compound & space group & method & cell volume per atom [Å3/atom] & observed \\
\hline
SiS$_{2}$ & P4$_{2}$/mnm & optB88-vdW & 18.1 & SiS2 (I-42d): volume 21.34 Å³/atom (diffraction) \\